DFT results

1. 2H-GaAs, (0001)-plane biaxial strain: +1.2%: PBE+D3(BJ) cell volume per atom 23.6 Å³/atom [measured: unstrained GaAs (F-43m): volume 22.59 Å³/atom (diffraction)]
2. Y2Pb2O7 (Fd-3m): DFT-r2SCAN cell volume per atom 13.9 Å³/atom
3. Fe3CoNi8 (P2/m, #10): MEAM (force field) cell volume per atom 11.2 Å³/atom
4. ZrPtSi (F-43m): DFT-PBE cell volume per atom 19.2 Å³/atom [measured: ZrPtSi (Pnma): volume 16.17 Å³/atom (295 K, diffraction)]
5. Al4AsN3 (P-43m, #215): DFT-PBEsol cell volume per atom 13.0 Å³/atom
6. La2NiSiS6 (P4/mmm, #123), pressure: 10 GPa: DFT-PBEsol cell volume per atom 17.1 Å³/atom
7. WHfSi2O8 (Imm2), +2% biaxial strain in the (001) plane: DFT-r2SCAN cell volume per atom 10.1 Å³/atom
8. InGaS3 (R3c, #161), (0001)-plane biaxial strain: -0.8%: DFT-PBE cell volume per atom 20.6 Å³/atom
9. LiInO2 (P-6m2, #187), optimized at 4 GPa from an initial P-6m2 cell: DFT-PBE cell volume per atom 12.3 Å³/atom
10. Hf2Ti3MoN6 (Cm, #8): DFT-r2SCAN cell volume per atom 10.4 Å³/atom
11. Zn2SnSiO6 (R3, #146), (0001)-plane biaxial strain: +1.2%: DFT-r2SCAN cell volume per atom 10.3 Å³/atom
12. calcite-type GaBO3: r2SCAN+rVV10 cell volume per atom 8.5 Å³/atom [measured: volume 8.53 Å³/atom (100 K, diffraction)]
13. La4CuInO8 (C2/m, #12): DFT-PBEsol cell volume per atom 14.7 Å³/atom
14. GaP (P63/mmc, #194), pressure: 3 GPa: DFT (LDA) cell volume per atom 20.1 Å³/atom [measured: GaP (F-43m) at ambient pressure: volume 20.24 Å³/atom (diffraction)]
15. Ni3Pd (C2/m, #12): DFT-PBEsol cell volume per atom 11.5 Å³/atom
16. InGaO3 (R-3, #148), (0001)-plane biaxial strain: +2.4%: PET-MAD-S 1.6 (machine-learned potential) cell volume per atom 11.4 Å³/atom [measured: unstrained InGaO3 (P63/mmc): volume 11.42 Å³/atom (diffraction)]
17. Hf3Zr2Se10 (P-3m1, #164), (0001)-plane biaxial strain: +0.5%: MACE-MPA-0+D3(BJ) (machine-learned potential) cell volume per atom 24.4 Å³/atom
18. TaNb3Se6 (Pm, #6), (001)-plane biaxial strain: +2%: DFT-PBEsol cell volume per atom 19.9 Å³/atom
19. InBN2 (Cm, #8): rVV10 cell volume per atom 11.5 Å³/atom
20. ScAlN2 (Cm), -3% uniaxial strain along [001]: PET-OMat-S (machine-learned potential) cell volume per atom 12.2 Å³/atom
21. HfTiO4 (Cm): DFT-r2SCAN cell volume per atom 13.3 Å³/atom
22. beta-Sn3N4, initial structure: P63/m: DFT-r2SCAN cell volume per atom 16.7 Å³/atom
23. AgNiAl2 (P-6m2, #187): AM05 cell volume per atom 14.1 Å³/atom
24. ScCrB4 (Pmmm, #47): MACE-MPA-0 (machine-learned potential) cell volume per atom 8.6 Å³/atom